Calculated properties

Formula & Space group & System & observed & Method & Remark & Result \\
\hline
Ga3Al2N5 & Imm2 & - & Al0.4Ga0.6N (alloy, wurtzite, P63mc): band gap 4.22 eV (film, 295 K, optical transmission) & GW (G0W0@r2SCAN) & - & calculated bandgap 4.15 eV \\
cubic AlN (aluminum nitride) & F$\bar{4}$3m & +2.4% [001]/[110] shear strain & - & BEEF-vdW & - & minimum optical phonon frequency ω$_{min}$ at the Γ point (imaginary modes negative) 629.2 1/cm \\
tetragonal Na$_2$MgZnAs$_2$ & P$\bar{4}$m2 & - & - & LMBJ & - & CBM effective mass 0.18 m0 \\
monoclinic K$_2$S$_2$O$_5$ & P2$_1$/m & - & - & DFT-r2SCAN & - & static dielectric constant 5.6 \\
TiO2(B) & C2/m & +0.5% uniaxial strain along [010] & unstrained TiO2 (P42/mnm): volume 10.41 Å³/atom (diffraction) & TM & - & mean atomic volume 12.1 Å³/atom \\
Sn2Sb2Te3Se2 & Cm & - & - & PBEsol+D3(BJ) & - & enthalpy of formation -0.20 eV/atom \\
orthorhombic Al$_4$NAs$_3$ & Amm2 & - & - & DFT-PBEsol & without LO-TO splitting & highest phonon wavenumber at q = 0 (without LO–TO splitting) 550 1/cm \\
rhombohedral Pb$_2$Zn$_2$S$_3$Se & R$\bar{3}$m & - & - & PET-OMAD-S (machine-learned potential) & without LO-TO splitting & highest phonon wavenumber at q = 0 (without LO–TO splitting) 264 1/cm \\
orthorhombic HfTaWMo & Pmmm & - & - & PET-MAD-S 1.6 (machine-learned potential) & without LO-TO splitting & highest phonon wavenumber at q = 0 (without LO–TO splitting) 207 1/cm \\
Ba2In2O5 & P4/mmm & - & - & mBJ & - & m$_h$* (harmonic average over directions) 0.909 m0 \\
orthorhombic In$_4$NP$_2$As & Pmm2 & - & - & OFR2 & - & mean atomic volume 23.1 Å³/atom \\
FePd2Rh & I-4m2 & at 4 GPa & - & r2SCAN+rVV10 & - & magnetic moment per atom 1.18 Bohr magnetons per atom \\